| formula | symmetry | system | theory | result | experiment |
|---|---|---|---|---|---|
| WO3 (tungstia) | Pm, No. 6 | - | r2SCAN+U | magnetic moment 0.00 μB/atom | - |
| YPaIr2Ge4 | Immm, No. 71 | wavelength: 633, thickness: 10 | GGA-PBEsol | least plasma energy over polarisations 1.80 eV; reflectance at 633 nm 53 %; plasmonic quality −ε1/ε2 at 633 nm 0.00; lightness L* 76; redness a* 1; yellowness b* 4 | - |
| Li2CdF4 | C2/m, No. 12 | - | rev-vdW-DF2 | magnetic moment 0.00 μB/atom | - |
| HfTiO4 (hafnium titanate) | P2/c, No. 13 | - | r2SCAN meta-GGA | formation energy -3.54 eV/atom | HfTiO4 (orthorhombic alpha-PbO2 type, disordered, Pbcn): formation enthalpy -2034 kJ/mol (powder, 298 K, oxide-melt solution calorimetry with tabulated oxide enthalpies) |